Calculated properties

compound  symmetry  system  experiment  method  result
potassium yttrium tetrafluoride  No. 166  -  -  DFT (PBE)  bulk modulus B 49 GPa
MgZnTe2  P3m1  (11-20) surface, 6.6 Å film  -  r2SCAN meta-GGA  E_vac − E_CBM 3.17 eV
AlH3  Pnnm  (100) surface, 8.1 Å film  bulk AlH3 (R-3c): optical gap 3.72 eV (powder, UV-vis diffuse reflectance absorption edge)  HSE06@PBE  calculated direct band gap 4.150 eV
magnesia (110) surface  -  t_film = 4.5 Å  MgO (Fm-3m): ionisation energy 6.7 eV (MIES)  DFT (PBE)  IP 4.43 eV